First-principles data

MACE-MPA-0 (machine-learned potential) gives a neutral missing boron atom (v_B) in GaBP2 in R3m, no. 160 (+1.6% equibiaxial strain in (0001) ∥ cubic {111}, supercell size: 28 atoms, pure elemental reservoirs) a ΔE_f of 0.73 eV. GFN1-xTB (tight binding) predicts that Si2CGe in R3m, no. 160 has an electronic density of states near the Fermi level (within about 0.4 eV) of 0.116 states/eV per atom. DFT (PBEsol) predicts that a neutral missing silicon atom (v_Si) (site 7 of 7) in SnSi7 in P3m1, no. 156 (supercell of 32 atoms) has a mean outward displacement of first-shell atoms from the defect site of -0.113 Å and a maximum displacement of a host atom from its unrelaxed position of 0.402 Å. DFT (PBE) gives an indium-for-tin substitution (In_Sn) in a sheet of SnTiSe4 (25% In doping) an electronic density of states near the Fermi level (within about 0.4 eV) of 0.328 states/eV per atom. PBE+D3(BJ) predicts that wurtzite AlP(10-10) in P63mc, no. 186 (13.4 Å slab) has an IP of 5.57 eV. RPBE gives the (110) surface of B2 ScAl in Pm-3m (11.8 Å film) a WF of 3.66 eV. In experiments on BN (hexagonal layered, P63/mmc), the smallest direct gap is 6.36 eV (film, 300 K, photocurrent excitation spectroscopy). HSE06 hybrid DFT predicts that a nanosheet of r-BN (2L) has a theoretical direct band gap of 5.949 eV. Stillinger-Weber (force field) gives Hg7SeSTe5 in Cm, no. 8 a volume per atom of 31.5 Å3/atom.